DFT results

[PBE] cubic LiMg2Pt (Fm-3m) (remark: without LO-TO splitting): top zone-centre optical mode = 377 cm-1
[SevenNet-0 (machine-learned potential)] trigonal Sr3Hf2SnO9 (P-3m1) (remark: without LO-TO splitting): top zone-centre optical mode = 805 cm-1
[PBEsol+D3(BJ)] BAs, sheet (remark: without LO-TO splitting): top zone-centre optical mode = 842 cm-1
[PET-OMAD-S (machine-learned potential)] cubic perovskite LaAlO3, uniaxial [111] strain of +1.5% (remark: without LO-TO splitting): top zone-centre optical mode = 642 cm-1
[MACE-MPA-0 (machine-learned potential)] tetragonal ZrSiS (P4/nmm) (remark: without LO-TO splitting): top zone-centre optical mode = 330 cm-1; vs lab value: highest zone-centre phonon = 347 cm⁻¹ (tetragonal PbFCl-type, single crystal, 300 K, Raman spectroscopy)
[optB86b-vdW] cubic Pb4TeSe3 (Pm-3m) (remark: without LO-TO splitting): top zone-centre optical mode = 106 cm-1
[MACE-MPA-0 (machine-learned potential)] rhombohedral YLuPBi (R3m) (remark: without LO-TO splitting): top zone-centre optical mode = 254 cm-1
[RPBE] rock-salt RbCl (remark: without LO-TO splitting): top zone-centre optical mode = 84 cm-1; vs lab value: RbCl (Fm-3m): highest zone-centre phonon = 118 cm⁻¹ (film, far-infrared transmission)
[PBEsol] orthorhombic ThAu (Cmcm) (remark: without LO-TO splitting): top zone-centre optical mode = 134 cm-1
[r2SCAN+D3(BJ)] orthorhombic MgZnO2 (Pmc21) (remark: without LO-TO splitting): top zone-centre optical mode = 566 cm-1
[PBE+D3] WZ InAs (remark: without LO-TO splitting): top zone-centre optical mode = 209 cm-1; vs lab value: InAs (P63mc): highest zone-centre phonon = 217.2 cm⁻¹ (nanostructure, 78 K, Raman scattering)
[r2SCAN] MgCu2-type LuAl2 (remark: without LO-TO splitting): top zone-centre optical mode = 431 cm-1
[r2SCAN] monoclinic ZnSiO3 (C2/m), uniaxial [010] strain of +3% (remark: without LO-TO splitting): top zone-centre optical mode = 927 cm-1
[MACE-MPA-0 (machine-learned potential)] tetragonal PbSiGe2 (P-4m2) (remark: without LO-TO splitting): top zone-centre optical mode = 275 cm-1
[RPBE] orthorhombic Li2PdO2 (Immm), +2% equibiaxial strain in (100) (remark: without LO-TO splitting): top zone-centre optical mode = 536 cm-1
[MACE-MPA-0 (machine-learned potential)] tetragonal WCoSi2 (P4/mmm) (remark: without LO-TO splitting): top zone-centre optical mode = 313 cm-1